Calculated properties

1. TiV2S4 (Pmna, #53): DFT-r2SCAN calculated band gap 0.11 eV
2. Cs2Hg3Te2Se2 (Iba2, #45): DFT-PBE density 6.19 g/cm³, energy above competing phases -2 meV/atom, cohesive energy 1.91 eV/atom
3. Ba2MnO4 (I4/mmm, #139): r²SCAN+rVV10 density 6.50 g/cm³, cohesive energy 5.50 eV/atom
4. CaO2 (C2/c, #15): DFT-r2SCAN net magnetic moment 0.00 μB/atom
5. Na2PtH4 (P4/mmm, #123): r²SCANh volume 12.6 Å³/atom; vs measured: Na2PtH4 (I4/mmm): volume 13.49 Å³/atom (diffraction)
6. cubic perovskite NaMgF3: r²SCAN0 volume 11.5 Å³/atom; vs measured: NaMgF3 (Pnma): volume 11.20 Å³/atom (175 K, diffraction)
7. YOs2Be2 (I4/mmm, #139), no spin: DFT-r2SCAN formation energy -0.11 eV/atom
8. V2B2As (P-6m2, #187): DFT-PBE density 6.26 g/cm³, energy above competing phases 33 meV/atom, cohesive energy 5.91 eV/atom, states at Fermi level 0.46 per eV per atom
9. Zr2TiAl4Si3 (Cmmm): DFT-PBE calculated band gap 0.00 eV
10. KCo2Te2 (I4/mmm): DFT-PBE largest atomic moment 0.88 μB, magnetisation 0.19 T, size of the spin polarisation at Fermi level 24 %, lead of parallel spins over the best other order 5 meV per magnetic atom
11. V2BrCl7 (Pm): r²SCAN+U+rVV10 density 3.00 g/cm³, energy above competing phases 45 meV/atom
12. Li5Co2F12 (P312, #149): r²SCAN+U density 3.50 g/cm³, energy above competing phases 23 meV/atom